DFT results

PBEsol run on Al2GaN3 [I4/mmm], under uniaxial strain of +1% in the [100] direction finished: lattice parameter c = 12.29 Å, mass density = 5.243 g/cm3, average nearest-neighbour interatomic distance = 2.025 Å, shortest Ga nearest-neighbour distance = 2.066 Å, distance from gallium to the furthest atom in its first coordination sphere = 2.081 Å, avg. transverse strain ε_T = -0.176 %
PBEsol run on scheelite-type hafnium germanate (remark: doubtful) finished: lattice parameter c = 10.44 Å [expt.: a = 4.862, c = 10.497 Å]
PBEsol run on zinc silicon nitride [R-3m], -2% equibiaxial strain in (11-20) finished: lattice parameter c = 14.58 Å, mass density = 6.096 g/cm3, average nearest-neighbour interatomic distance = 1.944 Å, shortest N nearest-neighbour distance = 1.875 Å, distance from nitrogen to the furthest atom in its first coordination sphere = 1.916 Å, lattice strain Δd/d_0 of the (11-20) planes = 0.978 %
PBEsol run on argutite (germanium dioxide), +4.5% equibiaxial strain in (100) finished: lattice parameter c = 3.016 Å, mass density = 5.892 g/cm3, average nearest-neighbour interatomic distance = 1.926 Å, shortest O nearest-neighbour distance = 1.926 Å, distance from oxygen to the furthest atom in its first coordination sphere = 1.934 Å, lattice strain Δd/d_0 of the (100) planes = -4.652 % [expt.: unstrained GeO2 (rutile, P42/mnm): a = 4.403, c = 2.865 Å; unstrained GeO2 (α, tetragonal, P42/mnm): density 6.239 g/cm³ (293 K)]
r2SCAN run on 9R lithium finished: lattice parameter c = 22.93 Å, mass density = 0.549 g/cm3, distance from lithium to the furthest atom in its first coordination sphere = 3.109 Å [expt.: a = 3.101, c = 22.765 Å (9-layer polytype, polycrystal, 20 K, neutron powder diffraction by Berliner et al.); Li (Im-3m): density 0.53 g/cm³]
PBEsol run on 2H-SiC [P63mc], +1.5% biaxial strain in the (10-10) plane finished: lattice parameter c = 5.123 Å, mass density = 3.142 g/cm3, average nearest-neighbour interatomic distance = 1.889 Å, shortest Si nearest-neighbour distance = 1.889 Å, distance from silicon to the furthest atom in its first coordination sphere = 1.921 Å, lattice strain Δd/d_0 of the (10-10) planes = -0.476 % [expt.: unstrained SiC (2H (wurtzite), P63mc): a = 3.08, c = 5.05 Å; unstrained SiC (2H wurtzite, P63mc): density 3.2 g/cm³ (single crystal, X-ray density, X-ray diffraction)]
PBEsol run on tetragonal lead titanate [P4mm], at a pressure of 10 GPa (remark: doubtful) finished: lattice parameter c = 3.910 Å, volume change = -8.862 % [expt.: PbTiO3 (tetragonal, P4mm) at ambient pressure: a = 3.902, c = 4.147 Å]
PBEsol run on ε-zirconium dihydride, under uniaxial strain of -2.4% in the [100] direction finished: lattice parameter c = 4.417 Å, mass density = 5.806 g/cm3, average nearest-neighbour interatomic distance = 2.050 Å, shortest H nearest-neighbour distance = 2.050 Å, distance from hydrogen to the furthest atom in its first coordination sphere = 2.244 Å, avg. transverse strain ε_T = 1.011 % [expt.: unstrained ZrH2 (I4/mmm): density 5.61 g/cm³ (298 K); unstrained ZrH2 (body-centred tetragonal, I4/mmm): a = 3.522, c = 4.449 Å (powder, X-ray diffraction)]
PBEsol run on w-boron nitride [P63mc], -2% equibiaxial strain in (10-10) finished: lattice parameter c = 4.121 Å, mass density = 3.629 g/cm3, average nearest-neighbour interatomic distance = 1.540 Å, shortest B nearest-neighbour distance = 1.540 Å, distance from boron to the furthest atom in its first coordination sphere = 1.557 Å, lattice strain Δd/d_0 of the (10-10) planes = 0.447 % [expt.: unstrained BN (wurtzite (B4), P63mc): a = 2.55, c = 4.215 Å (X-ray powder diffraction); unstrained BN (wurtzite, P63mc): density 3.48 g/cm³ (300 K)]
PBEsol run on ZnBeS2 [P-4m2], under uniaxial strain of -0.5% in the [100] direction finished: lattice parameter c = 5.164 Å, mass density = 3.484 g/cm3, average nearest-neighbour interatomic distance = 2.165 Å, shortest Be nearest-neighbour distance = 2.121 Å, distance from beryllium to the furthest atom in its first coordination sphere = 2.126 Å, avg. transverse strain ε_T = 0.127 %
PBEsol run on calcium carbide [I4/mmm], +1.6% equibiaxial strain in (100) finished: lattice parameter c = 6.437 Å, mass density = 2.249 g/cm3, average nearest-neighbour interatomic distance = 1.705 Å, shortest Ca nearest-neighbour distance = 2.586 Å, distance from calcium to the furthest atom in its first coordination sphere = 2.784 Å, lattice strain Δd/d_0 of the (100) planes = -0.718 % [expt.: unstrained CaC2 (I4/mmm): density 2.22 g/cm³ (specific gravity); unstrained CaC2 (tetragonal, I4/mmm): a = 3.878, c = 6.383 Å]